orthorhombic Ta3I7 (space group Cmce) by RPBE//rev-vdW-DF2 (remark: not checked against measurements) → E_form (from solid Ta and I₂ gas) -0.46 eV/atom
hexagonal Rh7B3 (space group P6_3mc) by RPBE//rev-vdW-DF2 (remark: not checked against measurements) → E_form -0.26 eV/atom
monoclinic VCl2 (vanadium(II) chloride) (space group C2/m) by optB88-vdW//rev-vdW-DF2 (remark: not checked against measurements; open d shells are described poorly without a U) → E_form -1.45 eV/atom [experiment: VCl2 (P-3m1): formation enthalpy = -107 kcal/mol, or -1.55 eV/atom (298 K)]
tetragonal CuO (cupric oxide) (space group P4_2/mmc) by r²SCAN+rVV10//rev-vdW-DF2 (remark: not checked against measurements; open d shells are described poorly without a U) → E_form -0.80 eV/atom [experiment: CuO (C2/c): formation enthalpy = -157 kJ/mol (298 K)]
orthorhombic WCl2 (tungsten(II) chloride) (space group Cmce) by rev-vdW-DF2 (remark: not checked against measurements) → E_form -0.86 eV/atom [experiment: formation enthalpy = -250.8 kJ/mol (298 K)]
δ-Pd2Al3 by RPBE//rev-vdW-DF2 (remark: counts from a falsely ferromagnetic state of an element) → E_form -0.75 eV/atom
Pd3Si (space group Pnma) by rev-vdW-DF2 (remark: counts from a falsely ferromagnetic state of an element) → E_form -0.58 eV/atom [experiment: formation enthalpy = -253 kJ/mol, or -0.655 eV/atom (298 K)]
monoclinic MoP4 (molybdenum tetraphosphide) (space group C2/c) by RPBE//rev-vdW-DF2 (remark: not checked against measurements) → E_form (from solid Mo and black phosphorus) -0.35 eV/atom
cubic Ni3Si (trinickel silicide) (space group Pm-3m) by r2SCAN → E_form -0.44 eV/atom [experiment: formation enthalpy = -149.1 kJ/mol (298 K)]
orthorhombic CoB (cobalt monoboride) (space group Pnma) by rev-vdW-DF2 (remark: not checked against measurements) → E_form -0.40 eV/atom
Ni3Si2 (space group Cmcm) by RPBE//rev-vdW-DF2 → E_form -0.49 eV/atom [experiment: Ni3Si2 (Cmc21): formation enthalpy = -228 kJ/mol (thermochemical value of Oelsen and Samson-Himmelstjerna)]
tetragonal Nb5Si3 (pentaniobium trisilicide) (space group I4/mcm) by optB88-vdW//rev-vdW-DF2 → E_form -0.59 eV/atom [experiment: formation enthalpy = -485.3 kJ/mol (298 K)]